1. bcc Nb: revPBE volume 18.3 Å³/atom; vs measured: volume = 18.07 Å³/atom (diffraction)
2. F2 H1 P1 [No. 19]: r2SCAN+D3(BJ) a-axis length 4.265 Å, cell length b 6.099 Å, c-axis length 7.501 Å, density ρ 2.382 g/cm3, average distance from each atom to its closest neighbor 1.507 Å, minimum first-shell coordination distance d$_{min}$ of F 1.600 Å
3. Co4 Mn1 Ni3 [No. 115], +3% (100) biaxial strain: GGA-PBEsol (remark: doubtful) strain energy E$_{s}$ 13.92 meV per atom
4. Pb1 S1 Se1 Zn1 [No. 156]: PBE+D3(BJ) volume 25.2 Å³/atom
5. As2 Au2 Sr1 [No. 129]: SCAN density of states within about 0.2 eV of the Fermi energy 0.348 states/eV per atom
6. N4 W1 Zn3 [No. 31]: GGA-PBEsol effective mass of electrons 0.78 mₑ
7. R8 Si [No. 148], [0001] axis strained uniaxially by -1%: Stillinger-Weber (force field) strain energy E$_{s}$ 0.427 meV per atom, stress along the uniaxial loading direction (positive for tension) -0.790 GPa
8. C1 F5 Y3 [No. 189], pressurized to 4 GPa: r²SCAN volumetric change -5.095 %
9. RuCoNi [P21/m], +1% biaxial strain in the (100) plane: GGA-PBEsol first-shell Co bond distance (max.) 2.581 Å, out-of-plane strain normal to (100) -0.663 %
10. EuAg6In6 [Immm]: PBE+U heat of formation -0.18 eV atom⁻¹
11. Ag1 Cl4 Sc1 [No. 10]: PET-OMat-S+D3(BJ) (machine-learned potential) heat of formation -1.78 eV atom⁻¹
12. Hf1 S2 Se2 Sn1 [No. 5]: PW91 (remark: doubtful: it includes the strain energy of another functional's geometry) heat of formation -0.70 eV atom⁻¹
13. Al1 Te8 V4 [No. 216]: GGA-PBE volume 25.7 Å³/atom
14. Co1 Mg1 O10 Zn8 [No. 156]: PBE+U volume 12.4 Å³/atom
15. TiVZn6 [P4/mmm], +0.5% uniaxial strain along [110]: PW91 density of states within about 0.2 eV of the Fermi energy 0.665 states/eV per atom
16. Hf1 O4 W1 [No. 65], -0.5% (001) biaxial strain: r²SCAN volume 11.9 Å³/atom
17. As2 Ga1 In3 P2 [No. 8], -1.6% (010) biaxial strain: WC volume 25.3 Å³/atom
18. Co3 Ru1 [No. 221]: MACE-MPA-0 (machine-learned potential) polycrystalline longitudinal elastic wave velocity v$_{l}$ 6.025 km s⁻¹, aggregate shear-wave velocity V$_{S}$ 3.379 km s⁻¹, θ$_{D}$ from elastic constants 492.7 K
19. Pt1 Si2 Zr1 [No. 31], -3% (001) biaxial strain: MACE-MPA-0 (machine-learned potential) volume 15.5 Å³/atom
20. Mn1 Ni1 [No. 123]: GGA-PBE largest atomic spin magnetic moment 2.659 μB
21. Ga3AlB2N6 [Cm], at 12 GPa: GGA-PBEsol effective mass of electrons 0.46 mₑ
22. As4 La1 Sr2 Ta1 [No. 12], [010] axis strained uniaxially by +0.5%: r²SCAN density of states within about 0.2 eV of the Fermi energy 0.152 states/eV per atom
23. TaW3S2Se6 [Pm], +0.75% uniaxial strain along [001]: PBE+D3(BJ) first-shell S bond distance (max.) 2.427 Å, mean strain normal to the load axis -0.035 %
24. ScGa3Al2N6 [Cm], +0.75% uniaxial strain along [100]: optB88-vdW calculated direct band gap 2.728 eV